First-principles data

We ran r2SCAN+rVV10 on YTeF in P4/nmm, No. 129 and found that its formation energy is -2.9 eV atom⁻¹. When wesselsite (strontium copper tetrasilicate) is calculated with r2SCAN, the formation energy is -2.8 eV atom⁻¹. When AuYBaTe3 in Cmcm, No. 63 is calculated with r2SCAN+rVV10, the formation energy is -1.5 eV atom⁻¹. When In2Mg3F8 in C2/m, No. 12 is calculated with r2SCAN+rVV10, the formation energy is -3.2 eV atom⁻¹. We ran r2SCAN+rVV10 on CuLa2CsSe4 in Cmcm, No. 63 and found that its formation energy is -1.8 eV atom⁻¹. We ran r2SCAN+rVV10 on KCdCl3 (potassium cadmium trichloride) in Pnma, No. 62 and found that its formation energy is -1.8 eV atom⁻¹. In the lab, KCdCl3 (Pnma) shows a formation enthalpy of -844.7 kJ/mol (298 K, quoted from Glushko's handbook). We ran r2SCAN+U on VTaO4 in I41md, No. 109 and found that its formation energy is -3.0 eV atom⁻¹. When Ni2CaO4 in P2/c, No. 13 is calculated with r2SCAN+U, the formation energy is -1.7 eV atom⁻¹. When GaInTe3 in Cc, No. 9 is calculated with r2SCAN+rVV10, the formation energy is -0.4 eV atom⁻¹. We ran r2SCAN on ScNbO4 (scandium niobate) in Pnc2, No. 30 and found that its formation energy is -3.3 eV atom⁻¹. When TeO3 (tellurium trioxide) in Pnna, No. 52 is calculated with r2SCAN, the formation energy is -0.9 eV atom⁻¹. In experiments on TeO3 (R-3c), the formation enthalpy is -348 kJ/mol (298 K). When Tl2SrSe2O8 in R-3m, No. 166 is calculated with r2SCAN, the formation energy is -1.3 eV atom⁻¹.